In experiments on Co2MnSi (Fm-3m), the ordered moment is 0.75 μB (Heusler, for Co) and the ordered moment is 3.6 μB (L21, for Mn). According to MS2, Heusler Co2MnSi [Fm-3m] has a spin moment of Co of 1.09 μB and a spin moment of Mn of 2.89 μB. At the AM05 level, Heusler Pd2SnTi [Fm-3m] shows a volume of 16.2 Å³/atom. Measurements on Eu (phase not stated) find a Debye temperature of 118 K (from elastic constants, value at 0 K). At the HSE06+D3 level, europium (Eu) [Im-3m] shows a Debye temperature of 128 K. According to r2SCAN, MnNi [P4/mmm] has a cohesive energy of 4.22 eV per atom. At the PBE level, monoclinic lithium zirconium oxide [C2/c] shows a volume of 10.4 Å³/atom. As measured, TiRu (Pm-3m) has a = 3.06 Å. According to PBE, B2 TiRu [Pm-3m] has a lattice constant a of 3.081 Å. At the optB86b-vdW level, half-Heusler TiCoSb [F-43m] shows a spin moment of Ti of 0.00 μB and a spin moment of Co of 0.00 μB. At the r2SCAN level, kagome-staircase nickel orthovanadate shows a formation energy of -1.98 eV/atom.